Simulation summary

r2SCAN+rVV10 predicts that orthorhombic KAc₂SbTe₅ [#25] has an enthalpy of formation of -1.29 eV per atom.
r2SCAN meta-GGA predicts that cubic Cu₉P₄ [#221] has a magnetization M of 0.00 μ_B/atom.
HSE06+D3 predicts that SnS [Pmn21] has an enthalpy of formation of -0.46 eV per atom. Measurements on SnS (Pnma) find a formation enthalpy of -100 kJ/mol (298 K).
HSE06 hybrid DFT predicts that monoclinic Y₂O₂(O₂) [#12] has a V/N of 12.8 Å³/atom. Experimentally, Y2O2(O2) (P21/c) has a volume of 17.16 Å³/atom (diffraction).